Simulation summary

## La4PdPtAl2 (space group Pmm2)
DFT-PBEsol results
energy of formation: -0.61 eV per atom

## In2Ga5Bi7 (space group R3m)
MS0 results
remark: doubtful: it includes the strain energy of another functional's geometry
energy of formation: 0.02 eV per atom

## Mg2GaAl2 (space group P2/m)
DFT-HSE06 results
energy of formation: -0.02 eV per atom

## Ba3GeO (space group Pm-3m)
DFT-PBEsol results
energy of formation: -1.38 eV per atom

## Cs2Au2HfSe4 (space group C222)
PET-OMat-S (machine-learned potential) results
energy of formation: -0.96 eV per atom

## HfPd5 (space group Cmmm)
MACE-MPA-0 (machine-learned potential) results
energy of formation: -0.63 eV per atom

## Ag2UO4 (space group Cmmm)
r2SCAN+D3(BJ) results
energy of formation: -1.80 eV per atom

## Ge2H4O2SSe (space group Pc)
DFT-r2SCAN results
remark: doubtful: it includes the strain energy of another functional's geometry
energy of formation: -0.28 eV per atom

## Ag5Zn3 (space group P2/m)
MACE-MPA-0 (machine-learned potential) results
energy of formation: -0.04 eV per atom

## La3CuN3 (space group P4/mmm)
DFT-r2SCAN results
energy of formation: -1.29 eV per atom

## HfOs4Zn2Ge (space group P4/mmm)
WC results
energy of formation: -0.03 eV per atom

## KZrTe2 (space group R3m)
DFT-r2SCAN results
energy of formation: -1.16 eV per atom

## MnCo2Al (space group P42/mmc)
PET-OMat-S (machine-learned potential) results
energy of formation: -0.34 eV per atom
measured: MnCo2Al (alloy, Pm-3m): formation enthalpy = -110.4 kJ/mol (298 K, high-temperature direct synthesis calorimetry)

## V4CuTe8 (space group F-43m)
PET-OMat-S (machine-learned potential) results
energy of formation: -0.32 eV per atom

## CrTi2NbN4 (space group R3m)
MACE-MPA-0 (machine-learned potential) results
energy of formation: -1.23 eV per atom

## HT-TiPtGe
DFT (LDA) results
remark: doubtful: it includes the strain energy of another functional's geometry
energy of formation: -0.84 eV per atom

## HfMo4N4 (space group I4/m)
PET-OMat-S (machine-learned potential) results
energy of formation: -0.55 eV per atom

## MnRuP (space group P-62m)
optB88-vdW results
remark: not the ground state; doubtful: it includes the strain energy of another functional's geometry
energy of formation: -0.39 eV per atom

## Al7NSb6 (space group I-4m2)
DFT-PBEsol results
energy of formation: -0.07 eV per atom

## CdMn2GeO6 (space group R3)
DFT-PBEsol results
energy of formation: -1.60 eV per atom

## Ti3PO2 (space group P-3m1)
r2SCAN+rVV10 results
energy of formation: -2.02 eV per atom

## Y2FeAl4Ge2 (space group I4/mmm)
DFT-PBEsol results
energy of formation: -0.64 eV per atom

## HfSnMo2O10 (space group P-1)
DFT-PBEsol results
energy of formation: -2.18 eV per atom

## Fe2PdNi6 (space group C2/m)
DFT-r2SCAN results
energy of formation: -0.06 eV per atom